First-principles data

Calculations on Ag2V3S6Te (space group #189) (+2.4% uniaxial strain parallel to [1-100]) with r2SCAN yield an a-axis lattice constant of 5.624 angstrom, a c-axis length of 8.006 angstrom, a ρ_calc of 5.292 g/cm³, a mean nearest-neighbour distance of 2.393 angstrom, a minimum distance from Te to its nearest neighbors of 2.630 angstrom and a longest center-to-vertex distance in the Te coordination polyhedron of 2.630 angstrom. Experimentally, unstrained Ag2V3S6Te (P-62m) has a = 5.535, c = 8.025 Å (293 K, X-ray diffraction).
Calculations on PbSi5 (space group #156) with MACE-MPA-0 (machine-learned potential) yield a formation energy from the elements of 0.22 eV per atom.